Computed values

[PET-OMAD-S (machine-learned potential)] TiS (space group P-6m2), -2% uniaxial strain along [0001]: volume = 14.2 Å³ per atom [experiment: unstrained TiS (R-3m): volume = 14.86 Å³/atom (diffraction)]
[GGA-PBEsol] orthorhombic nickel monosilicide (space group Pnma, No. 62), +2% isotropic strain within the (001) plane: volume = 12.0 Å³ per atom [experiment: unstrained NiSi (Pnma): volume = 12.09 Å³/atom (diffraction)]